| compound | space group | case | method | remark | work function [eV] | expt. |
|---|---|---|---|---|---|---|
| (110)-oriented CsCl-type LuAu surface | - | 12.3 Å film | PBEsol | - | 3.62 | - |
| Fe5Co | Cmmm | (010) surface, 17.9 Å film | BLYP | - | 4.26 | - |
| monoclinic iridium ditelluride (IrTe2) | C2/m, No. 12 | (010) slab, 8.0 Å film | PBEsol | - | 4.87 | IrTe2 (P-3m1): work function 5.3 eV (single crystal, (001) face, 298 K, photoemission secondary-electron edge) |
| (10-10)-oriented NiAs-type chromium monoantimonide surface | P63/mmc, No. 194 | 7.0 Å film | r²SCAN | - | 5.06 | - |
| (10-10)-oriented trigonal NbTa2O6 surface | P-3m1, No. 164 | 6.3 Å film | r²SCAN | - | 4.12 | - |
| vulcanite cupric telluride | - | freestanding sheet, 1 layer | r²SCAN+D3(BJ) | - | 4.68 | - |
| lithium aluminide (LiAl) | - | thin (110)-oriented layer, about 11 Å thick | PBE | - | 4.04 | - |
| tellurium (Te) | - | thin (0001)-oriented layer, about 14 Å thick | PBEsol | - | 4.68 | - |
| PtNiGeSi | Pmn21 | (100) surface, 5.4 Å film | WC | - | 4.56 | - |
| tungsten silicide (WSi2) | - | thin (0001)-oriented layer, about 9 Å thick | HSE06+D3(BJ)-ATM | - | 4.17 | - |
| Ni2Cu3 | - | thin (001)-oriented layer, about 13 Å thick ({110} on the underlying cubic axes) | PW91 | doubtful | 4.57 | - |
| CoNiSi2 | Pmn21 | (010) surface, 10.3 Å film | PBEsol | - | 4.99 | - |
| orthorhombic ordered W0.5Mo0.5Te2 | Pmn21, No. 31 | freestanding sheet, 1 layer | optB88-vdW | - | 4.57 | - |
| NiAgIn3 | P3m1 | (11-20) surface, 9.3 Å film | LDA | - | 4.51 | - |
| graphite (carbon) | P63/mmc, No. 194 | freestanding sheet, 2 layers | optB88-vdW | - | 4.50 | C (graphene, P63/mmc): work function 4.5 eV (monolayer, UPS) |
| Ni3S2 | R32 | (0001) surface, 7.0 Å film | PBEsol | - | 5.34 | - |
| TaAl | - | thin (110)-oriented layer, about 12 Å thick ({100} on the underlying cubic axes), with Si for the outermost Al | PBE | - | 3.75 | - |
| orthorhombic tungsten diphosphide (WP2) | Cmc21, No. 36 | (010) slab, 11.1 Å film | r²SCAN | - | 4.93 | - |
| (001)-oriented monoclinic RuNiGeSi surface | P21, No. 4 | 4.8 Å film | PBE | - | 4.78 | - |
| (111)-oriented L12 FeNi3 surface | - | 6.0 Å film | r²SCAN | - | 5.09 | - |
| 1T-titanium(IV) selenide | - | freestanding sheet, 4 layers | r²SCAN | - | 5.50 | - |
| NbWS4 | - | freestanding sheet | r²SCAN | - | 6.05 | - |
| (10-11)-oriented α-elemental bismuth surface | - | 7.5 Å film | optB86b-vdW | doubtful | 4.50 | Bi (R-3m): work function 4.22 eV (photoelectric) |
| Ni2AlAs | Pmc21 | (010) surface, 11.1 Å film | PBE | - | 4.70 | - |
| niobium disilicide (NbSi2) | - | thin (0001)-oriented layer, about 9 Å thick | r²SCAN | - | 3.98 | - |
| PtFe | R-3m | (10-10) surface, 5.5 Å film | PBE | - | 4.83 | - |
| (001)-oriented orthorhombic Ta3Ge2Si4 surface | C222, No. 21 | 20.0 Å film | LDA | - | 4.52 | - |
| BiSb3SeTe5 | - | phosphorus substituting for tellurium (site 1 of 5) in a sheet, 10% P | PBE | doubtful | 5.05 | - |
| (11-20)-oriented hexagonal LiGaGe surface | P63mc, No. 186 | 6.3 Å film | LDA | - | 4.48 | - |
| TiVGe2Si2 | C2 | (100) surface, 6.2 Å film | r²SCAN | - | 4.31 | - |
| titanium(III) nitride (TiN) | - | (001) slab, 6.4 Å film | PBEsol | - | 3.11 | TiN (Fm-3m): work function 3.74 eV |
| (010)-oriented monoclinic Nb2Cr2CN surface | P21/m, No. 11 | 9.1 Å film | HSE06 | doubtful: this k-mesh is coarse for a metal | 3.72 | - |